InGaSe2I2 (Cm, #8), +1.5% biaxial strain in (010), no Poisson relaxation; HSE06+D3(BJ); computed electronic band gap 2.03 eV
TaVIr10 (C2/m, #12); PET-OMat-S (machine-learned potential); mean atomic volume 14.6 Å3/atom
Sr3Mg2Cu2As4 (P-3m1, #164); HSE06; lowest optical-branch frequency at the BZ center (negative for an imaginary mode) 55.10 1/cm
ReNi8 (I4/mmm); vdW-DF2; mean atomic volume 12.1 Å3/atom
BeZnSeTe (R3m, #160), +1.5% [1-100] uniaxial strain; HSE06; computed E_g (direct) 2.328 eV
In2Ga5Sb7 (I-4m2, #119); HSE03+SOC (remark: doubtful: the gap is so narrow that the bands may be crossed or inverted); computed E_g (direct) 0.126 eV
MgPt2Zn3 (P6/mmm, #191); rev-vdW-DF2; density of electronic states g(E) within roughly 0.2 eV on either side of the Fermi level 0.323 states/eV per atom
MgHg2Zn2Se5 (I-4m2, #119); r²SCAN; computed electronic band gap 0.63 eV
LaTiBN (P4/nmm, #129); r²SCAN; ΔH_f -0.92 eV/atom
Bi4O7 (P-1), +1.5% biaxial strain in the (100) plane; r²SCAN; total energy per atom referenced to zero strain 3.485 meV atom⁻¹; average of the two in-plane principal stresses (tension taken as positive) 2.302 GPa
Bi2S3 (bismuth sulfide) (R-3c, #167), +1.6% [0001] uniaxial strain; SevenNet-0 (machine-learned potential) (remark: without LO-TO splitting); highest Γ-point phonon frequency 293 1/cm
Mo8Pd (I4/mmm); BLYP; density of electronic states g(E) within roughly 0.2 eV on either side of the Fermi level 0.983 states/eV per atom
Lu3InGaN5 (Imm2, #44); PBEsol (remark: doubtful); average high-frequency dielectric constant 9.556; static refractive index n(0) averaged over directions 3.091
Na3Ba2CaP2Bi (Amm2, #38); PBEsol (remark: without LO-TO splitting); highest Γ-point phonon frequency 217 1/cm
Ag2HgSiSTe3 (Cm); TM; directionally averaged hole effective mass (harmonic mean) 0.230 mₑ
wurtzite MgTe (P63mc); r²SCAN; mean atomic volume 33.7 Å3/atom; vs lab value: volume 33.00 Å³/atom (diffraction)